DFT results

* scheelite-type BaO₄W in I4₁/a, -3% (001) biaxial strain: GW (G₀W₀@HSE06) calculated direct band gap 7.546 eV
* tetragonal Ag₂Al₂La in I4/mmm, +0.75% (110) biaxial strain: r2SCAN+SOC DOS within ~0.2 eV of E_F 0.573 states/eV per atom, energy relative to the unstrained structure 0.893 meV atom⁻¹, half-trace of the in-plane stress tensor (compression negative) 0.835 GPa
* orthorhombic Sc₂Se₃ in Pnma, +4.5% (001) biaxial strain: HSE a 11.02 Å, unit-cell edge length b 3.942 Å, c-axis length 10.17 Å, crystallographic density D_x 4.910 g cm⁻³, mean nearest-neighbor separation 2.749 Å, shortest Se–X distance (X in the first shell) 2.711 Å; vs experiment: unstrained Sc2Se3 (Sc2S3 type, orthorhombic, Fddd): density = 4.55 g/cm³ (298 K)
* cubic InMoNb₆ in Pm3̄: GGA-PBEsol volume per atom 18 A^3/atom
* cubic SrTiO3 in Pm-3m: LC-ωPBE calculated band-gap energy 8.6 eV; vs experiment: band gap = 3.2 eV (298 K)
* Ru2Ga3 in I4/mmm, +1.5% uniaxial strain along [100]: OFR2 volume per atom 14 A^3/atom
* SrMg5P4 in P-3m1: HSE calculated band-gap energy 1.9 eV
* Au, +3% (111) biaxial strain, out-of-plane dimension fixed: r²SCAN mean nearest-neighbor separation 2.945 Å, shortest Au–X distance (X in the first shell) 2.945 Å, distance from Au to its farthest first-shell neighbor 3.003 Å
* tetragonal CIn₂S in P4̄m2: PET-OMAD-S+D3(BJ) (machine-learned potential) volume per atom 20 A^3/atom
* MgY2Cu in P4/mmm: LDA formation enthalpy -0.1 eV/atom
* Heusler Co₂MnSb, pressurized to 6 GPa: CHGNet 0.3.0 (machine-learned potential) volume per atom 13 A^3/atom
* IrCu2Al in F-43m: AM05 DOS within ~0.2 eV of E_F 0.358 states/eV per atom, mean magnitude of the group velocity on the Fermi surface 7.152 10⁵ m/s
* CsNaSe in P42/mmc: GGA-PBEsol calculated direct band gap 1.297 eV
* half-Heusler BiCoHf: LDA formation enthalpy -0.5 eV/atom
* orthorhombic Cu₂GeSe₃: LDA volume per atom 21 A^3/atom; vs experiment: Cu2GeSe3 (Cc): volume = 21.48 Å³/atom (293 K, diffraction)
* cubic ScZn₃ in Pm3̄m: GGA-PBEsol volume per atom 16 A^3/atom